Computed values

Q: What does r2SCAN give for rhombohedral NaLuS2 [R-3m, No. 166]?
A: The formation energy is -2.11 eV per atom.

Q: What does r2SCAN+U give for monoclinic Hg2FeWO6 [C2/m, No. 12]?
A: The formation energy is -1.33 eV per atom.

Task: estimate the r2SCAN+rVV10 result for tetragonal HgBeSiS4 [I-4, No. 82].
Answer: formation energy -0.72 eV per atom

Task: estimate the PBE result for beta-NaFeO2-type LiGaSe2.
Answer: formation energy -0.92 eV per atom

Q: What does r2SCAN+U give for orthorhombic NiCrO4 [Cmcm, No. 63]?
A: The formation energy is -1.56 eV per atom.

Task: estimate the PBE result for orthorhombic BaI2 [Cmce, No. 64].
Answer: formation energy -1.80 eV per atom
Measurements on BaI2 (Pnma) find a formation enthalpy of -602 kJ/mol (298 K).

Q: What does r2SCAN+rVV10 give for monoclinic Rb(HF)F·H2O [Pc, No. 7]?
A: The formation energy is -1.83 eV per atom.

Task: estimate the r2SCAN+rVV10 result for triclinic Co3H3Te2O12 [P1, No. 1].
Answer: formation energy -1.15 eV per atom

Q: What does r2SCAN+rVV10 give for orthorhombic MnOF [Pmn21, No. 31]?
A: The formation energy is -2.41 eV per atom.

Task: estimate the r2SCAN+rVV10 result for orthorhombic K2TlAg3S3 [Cmcm, No. 63].
Answer: formation energy -0.60 eV per atom

Task: estimate the r2SCAN result for orthorhombic Pt2Zn3Al [Cmmm, No. 65].
Answer: formation energy -0.57 eV per atom

Q: What does r2SCAN give for tetragonal Ta2O5 [I41/amd, No. 141]?
A: The formation energy is -3.09 eV per atom.
Measurements on Ta2O5 (phase not stated) find a formation enthalpy of -489 kcal/mol (298 K).

Task: estimate the r2SCANh result for zinc-blende GaN [F-43m, No. 216].
Answer: formation energy -0.67 eV per atom
In experiments on GaN (P63mc), the formation enthalpy is -160 kJ/mol (298 K, thermochemical tables).

Q: What does PBE give for rhombohedral Li6TeO6 [R-3, No. 148] (NM calculation)?
A: The formation energy is -1.80 eV per atom.

Q: What does PBE give for UBi [Pm-3m]?
A: The formation energy is 0.10 eV per atom.
Experiment gives UBi (Fm-3m) a formation enthalpy of -73.6 kJ/mol (298 K).

Q: What does r2SCAN+rVV10 give for orthorhombic GaOBr [Pca21, No. 29]?
A: The formation energy is -1.59 eV per atom.